Calculated properties

Within r2SCAN, a (110) slab of MoFe2Al (space group No. 225) (10.2 Å thick) (remark: not the ground state; doubtful: it includes the strain energy of another functional's geometry) is found to have an E_surf of 2.6 J/m^2.

Hf2NbTe2 (space group No. 139) was studied in rev-vdW-DF2, where its calculated VBM–CBM gap equals 0.0 eV.

Within r2SCAN, a (100) slab of AgZn2GaO4 (space group No. 121) (12.0 Å thick) is found to have a CBM depth below vacuum of 6.1 eV.

Neutral interstitial nitrogen (N_i) in ordered Zr0.75Ti0.25N (space group No. 65) (vs. pure elements, 32 atoms/cell) was studied in LDA (remark: doubtful: it includes the strain energy of another functional's geometry), where its formation energy equals 1.5 eV.

Within optB86b-vdW, germanium at the aluminum position (GeAl) in chalcopyrite silver aluminum selenide (1 out of 10) is found to have a calculated largest spacing between adjacent energy levels near the Fermi level of 0.539 eV and a calculated HOMO-LUMO gap of 0.000 eV. Experiment gives undoped AgAlSe2 (I-42d) a band gap of 2.55 eV.

Within r2SCAN+SOC, the (110) surface of Y4RuCu3 (space group P4/mmm) (4.8 Å film) is found to have a N(E) within ~0.2 eV of E_F of 0.809 states/eV per atom.

MnRh4CuGa2 (space group No. 123) was studied in r2SCAN (remark: not the ground state), where its unit cell dimension a equals 4.228 angstrom and its unit cell dimension c equals 5.977 angstrom.

Titanium at the tin position (TiSn) in Ba3ScSn2O9 (space group No. 164) (1 out of 6) was studied in r2SCAN+D3(BJ)-ATM (remark: doubtful: it includes the strain energy of another functional's geometry), where its substitution energy E_sub equals -4.7 eV.

Within HSE06, a (100) slab of Rb2MgCl2I2 (space group No. 139) (7.6 Å thick) is found to have an E_surf of 0.2 J/m^2.

A (100) slab of Ta6VFe (space group No. 139) (8.9 Å thick) was studied in GAM (remark: doubtful: it includes the strain energy of another functional's geometry), where its E_surf equals 3.1 J/m^2.

A neutral Al-on-U antisite in UAu2Al2 (space group Cmme) (30-atom cell) was studied in PBEsol (remark: not the ground state), where its mean outward relaxation of the nearest neighbours around the defect equals 0.012 angstrom and its maximum host-atom displacement equals 0.067 angstrom.

A (100) slab of V6Mo (space group No. 12) (8.9 Å thick) was studied in HSE06, where its work function Φ equals 4.0 eV.

RuAuZn2 (space group No. 123) was studied in optPBE-vdW, where its N(E) within ~0.4 eV of E_F equals 0.418 states/eV per atom.

Within PBEsol, a neutral Cu vacancy (site 2 of 2) in AgCu4F8 (space group C2/m) (26-atom cell) is found to have a net spin magnetisation per cell of 5.883 Bohr magnetons and a maximum local spin moment of 0.672 Bohr magnetons.

Within rVV10, iodine at the bromine position (IBr) in AuSe6Br2 (space group No. 2) (1 out of 6) is found to have a substitution energy E_sub of 0.1 eV.

Silver at the zirconium position (AgZr) in orthorhombic perovskite strontium zirconate (space group No. 62) (1 out of 8) was studied in BEEF-vdW (remark: doubtful), where its net spin magnetisation per cell equals 0.112 Bohr magnetons and its maximum local spin moment equals 0.036 Bohr magnetons.

A (100) film of Pd5Au7 (about 13 Å thick ({10-12} on the underlying hexagonal axes)) was studied in HSE06, where its N(E) within ~0.2 eV of E_F equals 0.300 states/eV per atom.

Within HSE06, a (110) slab of Ta2VFe (space group No. 225) (8.7 Å thick) is found to have a calculated VBM–CBM gap of 0.0 eV.

Hf2CN (space group No. 129) was studied in HSE06, where its N(E) within ~0.2 eV of E_F equals 0.150 states/eV per atom.

K2PbMoWO8 (space group No. 160) was studied in r2SCAN+rVV10, where its hole conductivity effective mass (directional harmonic mean) equals 1.127 mₑ.

A (110) slab of PbO2 (lead dioxide) (space group No. 12) (8.8 Å thick) was studied in HISS, where its ionization potential equals 8.4 eV.

Within PET-OMAD-S (machine-learned potential), Pt2Cu3 (space group No. 84) is found to have a modulus of rigidity (Hill average) of 55.21 GPa, an E_VRH of 151.2 GPa, a C11 of 249.4 GPa, a C12 of 156.5 GPa, a C13 of 162.8 GPa and a C33 of 268.9 GPa.

A (010) film of Hf2NiGeSi (about 8 Å thick (on the ordered crystal's own axes), with Pd for the outermost Ge) was studied in PBEsol, where its calculated VBM–CBM gap equals 0.0 eV.

Within PBEsol, a neutral vacant magnesium site (VMg) in Mg6NiO8 (space group No. 225) (vs. pure elements, 30 atoms/cell) is found to have a formation energy of 8.4 eV.

Within HSE06, Pd3AuBi2Sb6 (space group No. 148) is found to have a N(E) within ~0.4 eV of E_F of 0.348 states/eV per atom.

The (100) surface of BaMnFeAs2 (space group I-4m2) (7.9 Å film) was studied in r2SCAN+rVV10, where its work function Φ equals 3.8 eV.

Within AM05, As substituting for Se (site 4 of 4) in Mg3Pb4S3Se4 (space group Cm) (1 in 12) (remark: doubtful) is found to have a net spin magnetisation per cell of 0.002 Bohr magnetons and a maximum local spin moment of 0.000 Bohr magnetons.

Strontium at the cesium position (SrCs) in Cs2Ge3Te5 (space group No. 12) (1 out of 6) was studied in LDA, where its substitution energy E_sub equals -0.9 eV.

Within r2SCAN+rVV10, the (110) surface of Ag3CuAl3 (space group I4mm) (4.2 Å film) (remark: doubtful) is found to have a N(E) within ~0.2 eV of E_F of 0.285 states/eV per atom.

Within LDA, a (010) slab of Ag2CdGeSe3Te (space group No. 8) (4.2 Å thick) is found to have a calculated smallest valence-to-conduction band gap at the same k-point of 1.607 eV.

Within r2SCAN+SOC, LaRu2Ge2 (space group No. 139) is found to have an atomic volume of 19 Å3/atom.

ZrTa2Ru4Ga (space group C2/m) was studied in PBEsol, where its atomic volume equals 15 Å3/atom.